| crystal | system | experimental value | method | computed Eg^dir [eV] |
|---|---|---|---|---|
| cubic GaP | +1% (001) biaxial strain, out-of-plane dimension fixed | unstrained GaP (F-43m): smallest direct gap 2.78 eV (E0 end point of the alloy series) | HSE06@PBE | 2.562 |